First-principles data

Q: What does PET-MAD-S 1.6 (machine-learned potential) give for the (010) surface of PtPdTe4 (C2/m) (8.1 Å film)?
A: The surface energy is 0.7 J m⁻².

Q: What does PBE give for a (110) surface slab of GaSb (gallium antimonide) (approximately 9 Å thick, with P on the outermost Sb sites)?
A: The E_vac − E_VBM is 4.7 eV.

Q: What does PBEsol give for the (11-20) facet of GaAlAs2 (gallium aluminum arsenide) (P3m1) (16.0 Å slab)?
A: The E_vac − E_VBM is 5.1 eV.

Task: estimate the PBEsol result for the Ni-Cu-Al compound Ni2Cu3Al5 (Cm).
Answer: shortest interatomic distance d_min 2.385 Å

Q: What does PBE give for MoCo2B4 (molybdenum cobalt boride) (Immm)?
A: The volume is 8 A^3/atom.
In the lab, MoCo2B4 (Immm) shows a volume of 8.34 Å³/atom (diffraction).

Q: What does PBE+D3(BJ) give for a Cd2Hg2SeTe3(11-20) slab (R3m) (11.6 Å slab) (remark: doubtful: it includes the strain energy of another functional's geometry)?
A: The surface energy is 0.3 J m⁻².

Q: What does LDA give for the (11-20) surface of Ge2STe (R3m) (6.0 Å film)?
A: The surface energy is 0.6 J m⁻².

Q: What does PBE give for a Zr2N2S(11-20) slab (P63/mmc) (7.1 Å slab) (remark: doubtful: it includes the strain energy of another functional's geometry)?
A: The surface energy is 1.4 J m⁻².

Task: estimate the PBEsol result for Ga4Al2SbAs5 (Cm).
Answer: E_f -0.3 eV/atom

Task: estimate the vdW-DF-cx result for a neutral indium vacancy (site 4 of 4) in In4GaAs2Sb3 (Cm) (relative to the pure elements, supercell of 30 atoms) (remark: doubtful: it includes the strain energy of another functional's geometry).
Answer: E_form 1.8 eV

Q: What does MACE-MPA-0+D3(BJ) (machine-learned potential) give for a neutral tellurium vacancy (next to 3 Cd and 1 Mg) in CdMgTe2 (cadmium magnesium telluride) (P3m1) (relative to the pure elements, supercell of 36 atoms)?
A: The E_form is 2.6 eV.

Task: estimate the MS2 result for the (11-20) surface of GeSi4C (P3m1) (3.6 Å film).
Answer: electron affinity 4.4 eV

Q: What does PBE give for a neutral interstitial oxygen atom in Ca3LaSi8 (calcium lanthanum silicide) (P-4m2) (relative to the pure elements, supercell of 24 atoms)?
A: The E_form is -3.1 eV.

Q: What does PBEsol+D3(BJ) give for the (1 0 0) facet of In2AlSb3 (indium aluminum antimonide) (I-4m2) (6.8 Å slab)?
A: The E_vac − E_VBM is 4.6 eV.

Q: What does MACE-MPA-0 (machine-learned potential) give for Al2InGa5As8 (aluminum indium gallium arsenide) (Cm)?
A: The volume is 24 A^3/atom.

Q: What does PBE+D3(BJ) give for a two-dimensional (2D) nanosheet of InGaSe2 (indium gallium selenide) (R3m) (thickness of 4 layers)?
A: The mean NN distance is 2.573 Å, the thickness excluding van der Waals radii is 29.56 Å and the average interlayer spacing is 8.146 Å.

Q: What does PBEsol give for Ca3H2I4 (I4/mmm)?
A: The volume is 38 A^3/atom.

Q: What does PBEsol give for sulfur replacing chlorine in a sheet of ZrCl (zirconium chloride) (dopant: S, 5.56%)?
A: The thickness excluding van der Waals radii is 5.825 Å, the average nearest-neighbor distance at the 3-coordinate dopant site is 2.517 Å and the change in the in-plane area per atom is 0.622 %.

Q: What does PBEsol give for cubic perovskite KZnF3?
A: The volume is 13 A^3/atom.
In the lab, it shows a volume of 13.29 Å³/atom (diffraction).

Q: What does PBE give for a two-dimensional (2D) nanosheet of TaSe2 (tantalum selenide) (C2/m) (1L)?
A: The density of states N(E) averaged over approximately E_F ± 0.2 eV is 0.514 states/eV per atom.

Q: What does r²SCAN give for a two-dimensional (2D) nanosheet of WSSe (P-3m1) (thickness of 3 layers) (remark: doubtful)?
A: The electron affinity is 3.6 eV.

Task: estimate the PBE+D3(BJ) result for Bi substituting for S (site 1 of 4) in TaMoS4 (P-3m1) (1 in 24) (remark: doubtful: the average over energy may be far from the value at the Fermi level itself, and can even change the other way).
Answer: density of states N(E) averaged over approximately E_F ± 0.4 eV 0.260 states/eV per atom

Q: What does PET-OMAD-S (machine-learned potential) give for the (11-20) facet of ScAlSb2 (scandium aluminum antimonide) (R3m) (6.7 Å slab) (remark: doubtful: the cell's symmetry or starting geometry may have kept it from a lower structure)?
A: The surface energy is 0.6 J m⁻².

Q: What does HSE06 give for InAlO3 (indium aluminum oxide) (R3)?
A: The calculated E_gap is 4.1 eV.

Task: estimate the PBE result for LaY2ScO6 (lanthanum yttrium scandium oxide) (R3).
Answer: a-axis length 5.819 Å and unit cell dimension c 14.80 Å

Task: estimate the PBE result for a neutral S vacancy (site 4 of 6) in CdZn5S6 (P3m1) (36-atom cell).
Answer: average outward displacement of the defect's nearest neighbors -0.083 Å and largest displacement magnitude among host-lattice atoms 0.785 Å

Task: estimate the r²SCAN result for AlGaI6O18 (P3) (remark: doubtful).
Answer: E_f -0.8 eV/atom

Task: estimate the r²SCAN result for a neutral scandium vacancy (site 1 of 2) in YSc2N3 (yttrium scandium nitride) (C2/m) (relative to the pure elements, supercell of 24 atoms).
Answer: E_form 10.1 eV

Q: What does PET-OMAD-S (machine-learned potential) give for Al4B4N4As3P (P-6m2) (remark: doubtful: it includes the strain energy of another functional's geometry)?
A: The E_f is -0.2 eV/atom.

Task: estimate the r²SCAN result for the (010) surface of FeB-type YPt (Pnma) (9.0 Å film).
Answer: density of states N(E) averaged over approximately E_F ± 0.2 eV 0.564 states/eV per atom

Q: What does HSE06 give for an InAlPAs(11-20) slab (R3m) (8.2 Å slab)?
A: The E_vac − E_VBM is 5.7 eV.

Task: estimate the LDA result for the (1 0 0) facet of Mg4ZnO5 (magnesium zinc oxide) (C2/m) (17.2 Å slab) (remark: doubtful: the gap is so narrow that the bands may be crossed or inverted).
Answer: calculated minimum vertical band gap 0.106 eV